Simulation summary

We ran PBEsol on CoNi12Au3 [P4/mmm] (on the lattice of CoNi12Cu3) and found that its density of states within about 0.4 eV of the Fermi level is 1.361 states/eV per atom, its spin polarisation near the Fermi level is -53.21 %, its shear modulus (Hill average) is 122.3 GPa, its Young's modulus (Hill average) is 328.1 GPa, its elastic constant C11 is 441.6 GPa and its elastic constant C12 is 306.1 GPa.
We ran r2SCAN+D3(BJ) on C3H12AlN [R3m] and found that its volume is 9.2 Å³/atom.
Experiment gives AuCl3 (P21/c) a formation enthalpy of -118.4 kJ/mol (298 K). When AuCl3 [P21/c] is calculated with HSE06+D3(BJ) (remark: doubtful: it includes the strain energy of another functional's geometry), the energy of formation is -0.28 eV/atom.
When VCu3 [Fm-3m] is calculated with MS2, the density of states within about 0.2 eV of the Fermi level is 0.547 states/eV per atom and the mean Fermi velocity is 3.076 10⁵ m/s.
When V2Sn2S3Se5 [P3m1] (spins alternating (10-10) planes) is calculated with MGGAC, the net moment is 0.00 μB/atom.
When LaCo2B2 [I4/mmm] (+3% uniaxial strain along [001]) is calculated with LAK, the density of states within about 0.2 eV of the Fermi level is 0.435 states/eV per atom.
We ran PBEsol on Sn5S3SeTe [R3m] and found that its energy of formation is -0.41 eV/atom.
When Ga2AlAs3 [Cmc21] (-1% uniaxial strain along [100]) is calculated with HSE06, the computed band gap is 1.79 eV.
When Xe [Im-3m] is calculated with HSE06+D3, the median energy of the optical transitions is 11.40 eV.
When H4SnNCl3 [R3] is calculated with r2SCAN, the hole mass (harmonic mean over directions) is 0.432 m_e.
We ran DD-RSH-CAM on C8H20Cu2I2N4S4 [P-1] and found that its computed band gap is 4.80 eV.
We ran r2SCAN on Mg3Al2O6 [R3m] and found that its elastic Debye temperature is 658.8 K.
We ran rev-vdW-DF2 on TiPtS4 [P2/m] and found that its hole mass (harmonic mean over directions) is 0.485 m_e.
When GaAl5P5As [P3m1] (-3.6% biaxial strain in the (0001) plane) is calculated with sX-LDA, the computed band gap is 1.10 eV.
When C14H18Br2I2N2 [P-1] is calculated with HSE06, the computed smallest direct gap is 3.568 eV.
We ran MACE-MPA-0 (machine-learned potential) on Zr27O49 [P3m1] (+1.6% biaxial strain in the (11-20) plane) and found that its volume is 12.2 Å³/atom.
We ran MGGAC on YFe2Ge2 [I4/mmm] and found that its net moment is 1.08 μB/atom.
We ran PET-OMat-S (machine-learned potential) on La2PdNiPb2 [P-6m2] and found that its bulk modulus is 65 GPa.
We ran PET-OMat-S+D3(BJ) (machine-learned potential) on Ba2SrTa2O8 [R-3m] (remark: without LO-TO splitting) and found that its top optical phonon is 879 cm-1.
We ran PET-OMat-S (machine-learned potential) on TaCrIrNi [Pmmm] and found that its energy of formation is -0.29 eV/atom.
When Si3Ge7 [I-4m2] (+2.4% uniaxial strain along [100]) is calculated with PET-OMAD-S (machine-learned potential), the energy relative to the unstrained cell is 4.163 meV/atom and the uniaxial stress, positive in tension is 2.510 GPa.
We ran HSE06 on Zr2Pt2GaBi [I-42d] and found that its lattice constant a is 6.338 Å, its lattice constant c is 12.63 Å, its density is 11.14 g/cm³, its mean distance to the nearest neighbour is 2.680 Å, its shortest distance from Zr to its first shell of neighbours is 2.649 Å and its longest distance from Zr to its first shell of neighbours is 3.234 Å.
When Hf3Ga3Al2 [Pmmm] is calculated with PET-OMAD-S (machine-learned potential) (remark: without LO-TO splitting), the top optical phonon is 299 cm-1.
When NiGe2 [C2/m] is calculated with r2SCAN-L, the density of states within about 0.2 eV of the Fermi level is 0.332 states/eV per atom.
We ran r2SCAN on AgZn2GaS2Se2 [Cm] and found that its volume is 22.2 Å³/atom.
When CsNaBr2 [P4/nmm] (-1.5% biaxial strain in the (001) plane) is calculated with HSE06+BSE, the refractive index at 589 nm with excitons is 1.837.
Measurements on CuFeO2 (R-3m) find an ordered moment of 4.4 μB (for Fe, by neutron diffraction). When CuFeO2 [P63/mmc] (spins parallel) is calculated with WC, the largest spin moment on one atom is 1.021 μB.
We ran TM on Sc5RhAg4 [P4/mmm] (on the lattice of Sc5RhZn4) and found that its density of states within about 0.2 eV of the Fermi level is 0.793 states/eV per atom.
When Cd2LaInSi [I4mm] is calculated with r2SCAN (remark: doubtful), the volume is 23.9 Å³/atom.
We ran WC on As2S2Te [I4/mmm] and found that its density of states within about 0.2 eV of the Fermi level is 0.322 states/eV per atom.
We ran PBEsol+SOC on RhCo3Ni2Al6 [I4/mmm] and found that its density of states within about 0.4 eV of the Fermi level is 0.539 states/eV per atom, its largest spin moment on one atom is 0.260 μB and its largest orbital moment on one atom, in size is 0.011 μB.
We ran vdW-DF2 on Hf4Se5S3 [Pm] and found that its bulk modulus is 29 GPa.